Computed values

| compound | space group | method | result | experimental value |
|---|---|---|---|---|
| InMg2AgSe4 | Cm | HSE06 | calculated smallest direct band-gap energy Eg,dir 1.14 eV; calculated Eg^SOC 1.12 eV; ρ_calc 4.47 g/cm^3; energy relative to competing phases 26 meV/atom | - |
| InSbS3 | Pnma | HSE06+D3 | calculated smallest direct band-gap energy Eg,dir 2.16 eV; calculated Eg^SOC 2.01 eV; ρ_calc 4.92 g/cm^3; energy relative to competing phases -12 meV/atom | - |
| mullite-type Al4Bi2O9 | - | HSE06 | calculated smallest direct band-gap energy Eg,dir 4.10 eV | - |
| double perovskite NbScCa2O6 | - | r²SCANh | calculated smallest direct band-gap energy Eg,dir 4.72 eV; calculated Eg^SOC 4.70 eV; ρ_calc 4.30 g/cm^3; energy relative to competing phases -26 meV/atom | - |
| chalcopyrite silver thioaluminate | I-42d | HSE06 | calculated smallest direct band-gap energy Eg,dir 3.16 eV | band gap 3.13 eV (single crystal, room-temperature gap) |
| MgCu2SiSe3S | Cm | HSE06 | calculated smallest direct band-gap energy Eg,dir 2.27 eV; calculated Eg^SOC 2.23 eV | - |
| silver metasilicate (Ag2SiO3) | P212121 | HSE06 | calculated smallest direct band-gap energy Eg,dir 2.02 eV; calculated Eg^SOC 2.00 eV | - |
| SnLi2TeO6 | Pnn2 | HSEsol | calculated smallest direct band-gap energy Eg,dir 4.43 eV; calculated Eg^SOC 4.44 eV; ρ_calc 5.55 g/cm^3; energy relative to competing phases -13 meV/atom | band gap 4.0 eV |
| NbLi5O5 | C2/m | HSE06 | calculated smallest direct band-gap energy Eg,dir 4.77 eV | - |
| SiNCl | Pca21 | HSE06 | calculated smallest direct band-gap energy Eg,dir 6.88 eV | - |
| KPt2Se3 | R-3m | HSE06 | calculated smallest direct band-gap energy Eg,dir 1.62 eV | - |
| CaPbTe2 | I41/amd | HSE06 | calculated smallest direct band-gap energy Eg,dir 1.93 eV | - |
| SrO3 | Aea2 | r²SCANh | calculated smallest direct band-gap energy Eg,dir 4.02 eV; calculated Eg^SOC 4.02 eV; ρ_calc 3.97 g/cm^3; energy relative to competing phases 83 meV/atom | - |
| Ta4Na2O11 | R-3c | r²SCANh | calculated smallest direct band-gap energy Eg,dir 4.99 eV; calculated Eg^SOC 4.73 eV; ρ_calc 7.74 g/cm^3; energy relative to competing phases -13 meV/atom | smallest direct gap 4.5 eV (powder, UV-vis diffuse reflectance), band gap 4.3 eV (powder), density 7.706 g/cm³ (natrotantite, calculated from X-ray cell) |
| ordered PtSe0.5S0.5 | P-4m2 | HSE06 | calculated smallest direct band-gap energy Eg,dir 1.47 eV | - |
| CuBa2TeO6 | I4/mmm | r²SCAN+U | calculated smallest direct band-gap energy Eg,dir 1.64 eV; calculated Eg^SOC 1.39 eV | - |